DFT results

[r²SCAN] Au2MgTi (space group Fm-3m): heat of formation = -0.50 eV atom⁻¹
[r2SCAN+U] Cs2O14Pu3Te2 (space group P-1): heat of formation = -2.24 eV atom⁻¹
[r2SCAN+rVV10] hexagonal P4O10 (space group R3c): heat of formation = -2.10 eV atom⁻¹ [measured: formation enthalpy -713.2 kcal/mol, or -2.209 eV/atom (hexagonal (H form), 298 K)]
[r²SCAN] IInO6Sr (space group P-31c): heat of formation = -1.53 eV atom⁻¹
[r²SCAN] Ga3Ge2La3 (space group Cmcm): heat of formation = -0.81 eV atom⁻¹
[r²SCAN] AlCuNi14 (space group Amm2): heat of formation = -0.06 eV atom⁻¹
[r²SCAN] CeFeGeH2 (space group P63/mmc): heat of formation = -0.49 eV atom⁻¹
[r²SCAN] CuHf3Pt12 (space group P4/mmm): heat of formation = -0.90 eV atom⁻¹
[r2SCAN+U] MnO6PdTe (space group P-31c): heat of formation = -1.24 eV atom⁻¹
[r²SCAN] MnRhSi (space group P-62m): heat of formation = -0.72 eV atom⁻¹
[r2SCAN+U] Cl2MgNi2O6Se2 (space group C2/m): heat of formation = -1.32 eV atom⁻¹
[r2SCAN+rVV10] InSn3Te4 (space group P4/mmm): heat of formation = -0.30 eV atom⁻¹
[r²SCAN] tetragonal O4TaY (space group I4_1/a): heat of formation = -3.55 eV atom⁻¹ [measured: O4TaY (M' monoclinic, P2/c): formation enthalpy -2067 kJ/mol (powder, 298 K, oxide melt solution calorimetry with literature oxide enthalpies)]
[r²SCAN] CrMnRh6 (space group P4/mmm): heat of formation = -0.18 eV atom⁻¹
[r²SCAN] CoPRh (space group Pnma): heat of formation = -0.58 eV atom⁻¹
[r2SCAN+rVV10] CCaCr (space group P4/nmm): heat of formation = -0.04 eV atom⁻¹
[r²SCAN] LaNNi2P (space group Cmcm): heat of formation = -0.94 eV atom⁻¹
[r²SCAN] AlCa2InO5 (space group Cmc2_1): heat of formation = -2.84 eV atom⁻¹
[r²SCAN] Au3CuY2 (space group P4mm): heat of formation = -0.73 eV atom⁻¹
[r2SCAN+rVV10] C5H9Br4FeN2 (space group P2_1): heat of formation = -0.29 eV atom⁻¹
[r²SCAN] Al2InZr2 (space group P4/mbm): heat of formation = -0.44 eV atom⁻¹
[r²SCAN] Ac3Os2O10 (space group C2/m): heat of formation = -2.55 eV atom⁻¹
[r2SCAN+rVV10] Bi5TiY3 (space group P6_3/mcm): heat of formation = -0.76 eV atom⁻¹
[r2SCAN+rVV10] CaCl3Na (space group R-3): heat of formation = -2.53 eV atom⁻¹